First-principles data

With r2SCAN, we obtain for the Ca-Sn compound Ca5Sn2 [Cccm, No. 66] an enthalpy of formation of -0.61 eV/atom. With r2SCAN, we obtain for HgCd4 [I4/mmm] an enthalpy of formation of 0.00 eV/atom. Calculations on thallium niobium selenide (Tl3NbSe4) [I-43m, No. 217] with r2SCAN+rVV10 yield an enthalpy of formation of -0.68 eV/atom. With r2SCAN, we obtain for the Lu-Cu-In compound LuCu4In [F-43m, No. 216] an enthalpy of formation of -0.31 eV/atom. Calculations on calcium beryllium phosphide (CaBe2P2) [P-3m1, No. 164] with r2SCAN yield an enthalpy of formation of -0.86 eV/atom. With r2SCAN+rVV10, we obtain for Ga2AgAsSe2 [I-4m2, No. 119] an enthalpy of formation of -0.46 eV/atom. Calculations on the Mg-Ga-Bi compound Mg14GaBi [P-6m2, No. 187] with r2SCAN yield an enthalpy of formation of -0.03 eV/atom. With r2SCAN+U, we obtain for Ca2CoTeO6 [P21/c] an enthalpy of formation of -2.25 eV/atom. Calculations on palladium gold germanide (Pd8Au2Ge) [C2/m, No. 12] with r2SCAN yield an enthalpy of formation of -0.18 eV/atom. Experimentally, SiSe2 (Ibam) has a formation enthalpy of -180 kJ/mol (298 K, thermochemical tables). Calculations on SiSe2 [P-3m1, No. 164] with HSE06+D3 yield an enthalpy of formation of -0.44 eV/atom. With r2SCAN, we obtain for Hf4Co [Cmcm] an enthalpy of formation of -0.07 eV/atom. In the lab, TiO (cubic, Fm-3m) shows a formation enthalpy of -519.7 kJ/mol (298 K). With r2SCAN, we obtain for epsilon-TiO an enthalpy of formation of -2.80 eV/atom.